When Ca3Mg2Cu2As4 (space group P-3m1) is calculated with r²SCAN, the modulus of rigidity is 45 GPa and the E is 109 GPa. When Ag2MoO4 (space group Fddd) is calculated with r²SCAN, the ΔHf is -1.30 eV atom⁻¹. Measurements on Ag2MoO4 (Fd-3m) find a formation enthalpy of -840.9 kJ/mol. We ran r²SCAN on TiSi8N12(301) surface (space group P2_1/m, no. 11) and found that its surface energy is 2.37 J/m². When GeSiO4 (space group Cmmm, no. 65) is calculated with r²SCAN, the bulk modulus B is 283 GPa. We ran HSE on thallium(I) perrhenate (TlReO4) (space group I4_1/amd, no. 141) and found that its theoretical min. direct gap is 4.31 eV and its theoretical band gap including spin-orbit coupling is 4.20 eV. When Na5TlC12(BH4)2 (space group P-3m1) is calculated with r2SCAN+rVV10, the modulus of rigidity is 48 GPa and the E is 116 GPa. We ran r2SCAN+rVV10 on LiSn2Te3 (space group Immm) and found that its modulus of rigidity is 21 GPa and its E is 53 GPa. We ran a learned potential, on slabs that it relaxed and DFT didn't on Bi2Ni6O9 (space group P-3, no. 147) and found that its ⟨γ⟩_Wulff (MLIP-relaxed slabs, not DFT-relaxed) is 0.31 J/m², its area fraction of the dominant facet family in the Wulff shape (MLIP-relaxed slabs, no DFT relaxation) is 78 %, its Wulff shape flatness (MLIP-relaxed slabs, no DFT relaxation) is 6.44, its elongation of the Wulff construction from slabs optimized with a machine learning interatomic potential but not with DFT is 1 and its Wulff particle sphericity Ψ (surface slabs relaxed by a machine-learning force field, not DFT) is 0.54. We ran r²SCAN on ScHf7Au8In8 (space group F-43m, no. 216) and found that its ΔHf is -0.54 eV atom⁻¹. When potassium triniobate (KNb3O8) (space group Cmcm, no. 63) is calculated with HSE, the ΔHf is -2.72 eV atom⁻¹. We ran r2SCAN+U+rVV10 on the (11-1) surface of CuPd(HCO3)(NO3)3 (space group P21) (remark: perhaps lowered by a distortion) and found that its surface energy is 0.37 J/m². We ran RPBE on the (210) surface of TiNiGe (space group Pnma) (slab: large) and found that its hydrogen adsorption energy calculated with the RPBE functional is -0.72 eV, its nitrogen adsorption energy calculated with the RPBE functional is -0.64 eV and its DFT-RPBE ΔΔE_ads(H − N) is -0.08 eV. When LaAlBr6 (space group P-1) is calculated with r²SCAN, the area fraction of the dominant facet family in the Wulff shape is 74 %. We ran r2SCAN+rVV10 on GaCrS3 (space group P3c1) and found that its theoretical energy band gap is 1.48 eV. We ran r²SCAN on Ni7Pt4Zn2In3N2 (space group P4/mmm, no. 123) and found that its bulk modulus B is 192 GPa. When Cs4Zr5O12 (space group P-3m1, no. 164) is calculated with r2SCAN+rVV10, the theoretical min. direct gap is 3.77 eV. When Ti2CS (space group P6_3/mmc, no. 194) is calculated with r²SCAN, the net spin moment is 0.00 μB per atom. We ran r²SCAN on BaCuGa(010) surface (space group C2/m, no. 12) and found that its workfunction is 1.92 eV. We ran r2SCAN+rVV10 on LiInSiTeSe3 (space group P1) and found that its modulus of rigidity is 12 GPa and its E is 32 GPa. When EuSc4O6(023) surface (space group Cmcm, no. 63) is calculated with r²SCAN, the surface energy is 1.27 J/m². We ran HSE on chalcopyrite copper gallium disulfide (space group I-42d, no. 122) and found that its theoretical energy band gap is 2.20 eV. Measurements on it find a band gap of 2.5 eV (chalcopyrite, 298 K, direct). We ran r2SCAN+rVV10 on NbXeF7 (space group P2_1/c, no. 14) and found that its density is 3.86 g/cm³, its E_hull (compound itself excluded from the hull) is 15 meV atom⁻¹ and its atomisation energy per atom is 3.90 eV atom⁻¹. We ran r²SCAN on LiHf2ZrRu2Ir3Al2Si (space group Imm2) and found that its modulus of rigidity is 108 GPa and its E is 275 GPa. We ran HSE on ScMoCo2SiAs (space group Pmn2_1, no. 31) and found that its theoretical energy band gap is 0.00 eV. When Ca(HSO4)2 (space group P-1, no. 2) is calculated with r2SCAN+rVV10, the ΔHf is -1.77 eV atom⁻¹. When Cr3RuO6 (space group C2, no. 5) is calculated with r²SCAN, the modulus of rigidity is 113 GPa and the E is 294 GPa. When Cu6AuGa3Al4O14 (space group R3, no. 146) is calculated with r²SCAN, the net spin moment is 0.00 μB per atom. When Ni2Cu2Zn3Ge(110) surface (space group P4/mmm, no. 123) is calculated with the study of adsorption in HSE06+D4 (starting from r2SCAN+rVV10's structures), the adsorption energy of hydrogen from HSE06 with the D4 dispersion correction is -0.49 eV. When Sr3SnSeS3 (space group Cm) is calculated with r²SCAN, the ΔHf is -1.95 eV atom⁻¹. When Rh7AsP3 (space group I4/mmm) is calculated with GGA-PBEsol, the mean atomic volume is 15.0 A^3/atom. We ran r²SCAN on ScNbC2 (space group I4_1/amd, no. 141) (slab: large) (remark: −0.54 eV on another face) and found that its DFT-r2SCAN adsorption energy of atomic chlorine is -1.14 eV. When CsBa6TiRu4O18 (space group P-3m1, no. 164) is calculated with GGA-PBEsol (remark: the magnetic order is undecided), the net spin moment is 0.00 μB per atom.